First-principles data

## triclinic MoB2O6 (P1)
AFQMC on cohesion (against r2SCAN) results
auxiliary-field quantum Monte Carlo correction to the cohesive energy: -0.10 eV atom⁻¹

## rhombohedral Rh6CoFe7 (R-3)
r²SCAN results
crystal density: 9.64 g/cm3
ΔE vs. competing phases: 10 meV atom⁻¹
cohesion energy: 5.22 eV atom⁻¹
density of states at the Fermi level: 0.81 per eV per atom

## hexagonal RuSi (P63/mmc)
HSE06 results
calculated band gap: 0.0 eV
measured: RuSi (P213): band gap = 0.31 eV (activated resistivity)

## RuB3 (P3m1)
r²SCAN results
E_f: -0.2 eV atom⁻¹

## tetragonal Al2FeTa (P4/nmm)
r²SCAN results
net magnetic moment μ: 0.0 μ_B/atom

## tetragonal MoCsO3F (P-421m)
HSE06 with spin-orbit coupling results
calculated band gap: 2.9 eV

## LiPt2Al (I4/mmm), (101) surface
r²SCAN results
specific surface energy: 1.7 J/m2

## monoclinic BaGeO6S (P21/c)
r²SCAN results
calculated smallest direct band-gap energy Eg,dir: 3.47 eV